La4Te3SO4 (Cm) / GGA-PBE / density: 6.258 g/cm³ / mean distance to the nearest neighbour: 2.485 Å / lattice constant a: 6.243 Å / lattice constant b: 14.09 Å / lattice constant c: 6.240 Å / β of the conventional cell: 90.98 °
Zn8Se2Te5S (Pm) / GGA-PBE / density: 5.273 g/cm³ / mean distance to the nearest neighbour: 2.520 Å / lattice constant a: 7.310 Å / lattice constant b: 4.227 Å / lattice constant c: 13.99 Å / β of the conventional cell: 100.1 °
CsRbTl2Bi4O8 (C2) / GGA-PBE / density: 6.681 g/cm³ / mean distance to the nearest neighbour: 2.293 Å / lattice constant a: 9.637 Å / lattice constant c: 7.899 Å / β of the conventional cell: 95.15 ° / mean distance from Rb to its 4 nearest neighbours: 2.876 Å
Mg4AlInB12 (Immm) / GGA-PBEsol / density: 3.563 g/cm³ / mean distance to the nearest neighbour: 2.000 Å / lattice constant a: 3.085 Å / lattice constant b: 5.340 Å / lattice constant c: 20.86 Å / mean distance from Al to its 12 nearest neighbours: 2.471 Å
Mg3CdH2F6 (C2/m) / GGA-PBEsol / density: 3.457 g/cm³ / mean distance to the nearest neighbour: 1.924 Å / lattice constant a: 6.827 Å / lattice constant b: 6.930 Å / lattice constant c: 6.135 Å / β of the conventional cell: 94.24 °
AlIn3N4 (P-43m) / GGA-PBEsol / density: 6.312 g/cm³ / mean distance to the nearest neighbour: 2.007 Å / lattice constant a: 4.827 Å / mean distance from In to its 4 nearest neighbours: 2.153 Å / mean distance from Al to its 4 nearest neighbours: 1.919 Å
ZnCdNi4O8 (F-43m) / GGA-PBEsol / density: 6.278 g/cm³ / mean distance to the nearest neighbour: 1.952 Å / lattice constant a: 8.301 Å / mean distance from Zn to its 4 nearest neighbours: 1.997 Å / mean distance from Cd to its 4 nearest neighbours: 2.096 Å
EuAl4 (I4/mmm) / GGA-PBE / density: 4.091 g/cm³ / mean distance to the nearest neighbour: 2.743 Å / lattice constant a: 4.343 Å / lattice constant c: 11.19 Å / mean distance from Al to its 4 nearest neighbours: 2.640 Å; vs observed: density = 3.997 g/cm³ (X-ray density), a = 4.399, c = 11.174 Å (tetragonal BaAl4/ThCr2Si2 type, 300 K, powder X-ray diffraction)
Sn2GeN4 (I-42d) / GGA-PBEsol / density: 6.826 g/cm³ / mean distance to the nearest neighbour: 1.926 Å / lattice constant a: 7.267 Å / lattice constant c: 6.745 Å / mean distance from Sn to its 4 nearest neighbours: 2.112 Å / mean distance from Ge to its 4 nearest neighbours: 1.859 Å
Ga4AlIn3N8 (R-3m) / GGA-PBE / density: 7.277 g/cm³ / mean distance to the nearest neighbour: 2.181 Å / lattice constant a: 6.265 Å / lattice constant c: 15.35 Å / mean distance from In to its 6 nearest neighbours: 2.286 Å / mean distance from Al to its 6 nearest neighbours: 2.175 Å
Ga3B3As5N (P31m) / GGA-PBEsol / density: 5.484 g/cm³ / mean distance to the nearest neighbour: 1.973 Å / lattice constant a: 6.118 Å / lattice constant c: 5.887 Å / mean distance from N to its nearest neighbour: 1.534 Å / mean distance from As to its nearest neighbour: 2.116 Å
Cd3HgSeTe3 (Cm) / r²SCAN / density: 6.149 g/cm³ / mean distance to the nearest neighbour: 2.759 Å / lattice constant a: 16.91 Å / lattice constant b: 4.569 Å / lattice constant c: 7.897 Å / β of the conventional cell: 117.8 °
Hf3ZrTeS4Se3 (Cm) / r²SCAN+D3(BJ) / density: 6.243 g/cm³ / mean distance to the nearest neighbour: 2.604 Å / lattice constant a: 25.62 Å / lattice constant b: 3.714 Å / lattice constant c: 6.437 Å / β of the conventional cell: 103.6 °
Sn2SiGeO8 (Immm) / GGA-PBE / density: 6.030 g/cm³ / mean distance to the nearest neighbour: 1.898 Å / lattice constant a: 6.504 Å / lattice constant b: 6.531 Å / lattice constant c: 12.09 Å / mean distance from Ge to its 6 nearest neighbours: 1.960 Å
InGaAl6As8 (Imm2) / GGA-PBEsol / density: 4.177 g/cm³ / mean distance to the nearest neighbour: 2.467 Å / lattice constant a: 8.102 Å / lattice constant b: 8.108 Å / lattice constant c: 11.45 Å / mean distance from Ga to its 4 nearest neighbours: 2.466 Å
Ta2Nb2As3P (P1) / GGA-PBE / density: 9.679 g/cm³ / mean distance to the nearest neighbour: 2.586 Å / lattice constant a: 4.861 Å / lattice constant b: 4.865 Å / lattice constant c: 6.315 Å / mean distance from Nb to its 6 nearest neighbours: 2.613 Å
Pb4Hf2TiSnO12 (Imm2) / GGA-PBE / density: 9.046 g/cm³ / mean distance to the nearest neighbour: 2.095 Å / lattice constant a: 8.184 Å / lattice constant b: 8.235 Å / lattice constant c: 8.413 Å / mean distance from Ti to its 5 nearest neighbours: 1.965 Å
MnNiCo2Pd12 (I4/mmm) / GGA-PBEsol / density: 11.32 g/cm³ / mean distance to the nearest neighbour: 2.663 Å / lattice constant a: 5.378 Å / lattice constant c: 15.30 Å / mean distance from Mn to its 12 nearest neighbours: 2.706 Å / mean distance from Ni to its 12 nearest neighbours: 2.699 Å
PbLa2O4 (Cmcm) / GGA-PBE / density: 7.101 g/cm³ / mean distance to the nearest neighbour: 2.401 Å / lattice constant a: 3.641 Å / lattice constant b: 11.98 Å / lattice constant c: 11.78 Å / mean distance from Pb to its 2 nearest neighbours: 2.386 Å
HfNbV4 (R-3m) / GGA-PBE / density: 8.337 g/cm³ / mean distance to the nearest neighbour: 2.674 Å / lattice constant a: 5.101 Å / lattice constant c: 25.20 Å / mean distance from Nb to its 16 nearest neighbours: 3.004 Å
SnGe2Si5 (Cm) / GGA-PBEsol / density: 3.761 g/cm³ / mean distance to the nearest neighbour: 2.392 Å / mean distance from Sn to its 4 nearest neighbours: 2.555 Å / mean distance from Ge to its 4 nearest neighbours: 2.443 Å
SnGeSi18 (Cm) / r²SCAN / density: 2.772 g/cm³ / mean distance to the nearest neighbour: 2.362 Å / lattice constant a: 31.87 Å / lattice constant b: 3.899 Å / lattice constant c: 6.737 Å / β of the conventional cell: 94.08 °
K2Mg2SbAs (Imma) / GGA-PBEsol / density: 3.084 g/cm³ / mean distance to the nearest neighbour: 3.011 Å / lattice constant a: 6.573 Å / lattice constant b: 6.616 Å / lattice constant c: 16.02 Å / mean distance from As to its 4 nearest neighbours: 2.721 Å
RuPt3 (Imm2) / GGA-PBEsol / density: 19.45 g/cm³ / mean distance to the nearest neighbour: 2.716 Å / lattice constant a: 2.726 Å / lattice constant b: 9.063 Å / lattice constant c: 4.743 Å / mean distance from Ru to its 12 nearest neighbours: 2.740 Å